We ran PET-OMat-S (machine-learned potential) on Co₄CuRhAl₂ [Cmmm] and found that its G_VRH is 57.64 GPa, its E_VRH is 154.3 GPa, its Poisson's ratio (Hill) is 0.338, its aggregate compressional wave velocity VP is 5.471 km s⁻¹, its aggregate shear-wave velocity VS is 2.704 km s⁻¹ and its Debye temperature (elastic) is 394.6 K.
We ran BEEF-vdW on LaIrGa₂ [Cmcm] and found that its electronic density of states near the Fermi level (within about 0.2 eV) is 0.721 states/eV per atom.
When Co₃Ga [Fm3̄m] is calculated with r2SCAN, the compression modulus is 178 GPa.
When Zr₃GeAs [Cmcm] is calculated with PET-OMAD-S (machine-learned potential), the G_VRH is 37.28 GPa, the E_VRH is 101.0 GPa, the Poisson's ratio (Hill) is 0.354, the aggregate compressional wave velocity VP is 4.930 km s⁻¹, the aggregate shear-wave velocity VS is 2.344 km s⁻¹ and the Debye temperature (elastic) is 286.3 K.
We ran r2SCAN on TiSe [Pnma] and found that its heat of formation is -1.27 eV per atom. In experiments on TiSe (phase not stated), the formation enthalpy is -222 kJ/mol (298.15 K, provisional value, uncertainty 42 kJ/mol, phase homogeneity range uncertain, calorimetry).
We ran PET-MAD-S 1.6 (machine-learned potential) on La2YO2 [I4/mmm] (+2.4% uniaxial strain along [100]) and found that its average volume per atom is 28.4 A^3/atom.
When HfWO₄ [P4̄2₁m] is calculated with LDA+U, the electronic density of states near the Fermi level (within about 0.4 eV) is 0.383 states/eV per atom.
When Hf4ZrN4 [I4/m] is calculated with r2SCAN+SOC, the electronic density of states near the Fermi level (within about 0.2 eV) is 0.403 states/eV per atom.
When Ba₂HfTaO₆ [P4/mmm] (-2% biaxial strain in the (110) plane) is calculated with r2SCAN, the perpendicular strain ε⊥ along the (110) normal is 1.329 %.
We ran r2SCAN+SOC on Ca₂PdAu₃In₂ [P3m1] and found that its electronic density of states near the Fermi level (within about 0.2 eV) is 0.457 states/eV per atom.
When SrMoW₅S₈ [P1] (at 15 GPa) is calculated with LDA, the computed bandgap is 0.00 eV.
When ordered InTe₀.₅Se₀.₅ [P3̄m1] is calculated with r2SCAN+D3(BJ), the average volume per atom is 32.8 A^3/atom.
We ran r2SCAN+D4 on In2BiSe [R-3m] and found that its average vF is 9.637 10⁵ m/s.
When Hg₂Be₃Se₃Te₂ [Cm] is calculated with HSE06, the mass per unit volume is 6.507 g/cm3, the average distance from each atom to its closest neighbor is 2.368 Å, the lattice parameter a is 13.39 Å, the lattice parameter b is 3.996 Å, the c lattice constant is 9.976 Å and the cell angle beta (conventional cell) is 118.4 °.
We ran HSE06 on Mg₂Si [Pnma] and found that its electronic density of states near the Fermi level (within about 0.4 eV) is 0.129 states/eV per atom.
When ordered Cd₀.₈Zn₀.₂S [I4̄m2] (-2.4% biaxial strain in the (001) plane, other dimensions held) is calculated with HSE06 (remark: doubtful), the extinction coefficient at 589 nm is 0.000.
When MgTiN2 [I-42d] is calculated with r2SCAN (remark: without LO-TO splitting), the ω_max(Γ) is 778 1/cm.
We ran r2SCAN on MgC₂ [P4₂/mnm] and found that its effective mass of electrons is 0.43 m_0.
We ran MS1 on Co2AgS4 [Fd-3m] (at 7.5 GPa) and found that its electronic density of states near the Fermi level (within about 0.4 eV) is 0.387 states/eV per atom.
When Ba₂OTe [P4/nmm] (-2% biaxial strain in the (001) plane) is calculated with rSCAN, the absorption edge at α = 10 μm⁻¹ is 3.214 eV, the reflectivity at 589 nm is 18.27 %, the RI at 589 nm is 2.493, the extinction coefficient at 589 nm is 0.004, the RI at 193 nm is 2.012 and the extinction coefficient at 193 nm is 1.646.
We ran GW (G0W0@r2SCAN) on Sr₃PbS₄ [P4/mmm] and found that its computed minimum direct band gap is 2.283 eV.
We ran PET-OMAD-S (machine-learned potential) on Ta₁₁W [Cmmm] and found that its average volume per atom is 17.5 A^3/atom.
We ran PBEsol on ordered Sn₀.₇₅Si₀.₂₅O₂ [C222] and found that its G_VRH is 61.58 GPa, its E_VRH is 164.6 GPa, its Poisson's ratio (Hill) is 0.337, its aggregate compressional wave velocity VP is 6.599 km s⁻¹ and its aggregate shear-wave velocity VS is 3.275 km s⁻¹.
When Cu3Au-type TiPt₃ (+0.5% uniaxial strain along [001]) is calculated with r2SCAN, the mass per unit volume is 17.42 g/cm3, the average distance from each atom to its closest neighbor is 2.768 Å, the minimum first-shell coordination distance d_min of Ti is 2.768 Å, the longest Ti–X distance (X = first-shell neighbor) is 2.777 Å and the average transverse strain is -0.176 %.
When ordered Hf₂Fe₂CuRhAl₀.₅In₁.₅ [Fmm2] is calculated with vdW-DF2, the net spin moment is 0.00 μ_B/atom.
When SrHgGeSe₄ [Ama2] (at 1 GPa) is calculated with r2SCAN, the lattice parameter a is 10.82 Å, the lattice parameter b is 10.73 Å, the c lattice constant is 6.687 Å, the mass per unit volume is 5.788 g/cm3, the average distance from each atom to its closest neighbor is 2.502 Å and the minimum first-shell coordination distance d_min of Sr is 3.161 Å. As measured, SrHgGeSe4 (Ama2) has a = 10.838, b = 10.746, c = 6.638 Å (293 K, diffraction, on the paper's own axes). As measured, SrHgGeSe4 (orthorhombic, Ama2) at ambient pressure has a density of 5.814 g/cm³ (153 K, calculated from the unit cell).
When GdAgO₂ [R3̄m] is calculated with PBEsol, the compression modulus is 113 GPa.
When TaCu₂In [P4/mmm] is calculated with PET-OMat-S (machine-learned potential), the G_VRH is 49.19 GPa, the E_VRH is 129.7 GPa, the second-order elastic constant C11 is 174.7 GPa, the second-order elastic constant C12 is 94.62 GPa, the second-order elastic constant C13 is 99.92 GPa and the second-order elastic constant C33 is 140.2 GPa.
When V2W4C3N3 [P3m1] is calculated with LDA, the average volume per atom is 9.6 A^3/atom.
When Ba₂SrWS₆ [C2/m] is calculated with revM06, the computed bandgap is 2.57 eV.
When PbH₃Br [Cmc2₁] (at 5 GPa) is calculated with HSE06+D3, the effective mass of electrons is 0.28 m_0.
We ran r2SCAN on ordered Pd₅Se₀.₅S₃.₅ [P1] (+1% uniaxial strain along [010]) and found that its average volume per atom is 17.1 A^3/atom.